Calculated properties

revTPSS run on fcc Pt finished: volume = 15 Å³/atom; vs measured: volume 15.09 Å³/atom (diffraction)
GGA-PBEsol run on Sn3Cu6Ag6Sb (Pmm2), -3% biaxial strain in the (001) plane (remark: doubtful) finished: density of states within about 0.4 eV of the Fermi level = 0.256 states/eV per atom, energy relative to the unstrained cell = 8.376 meV/atom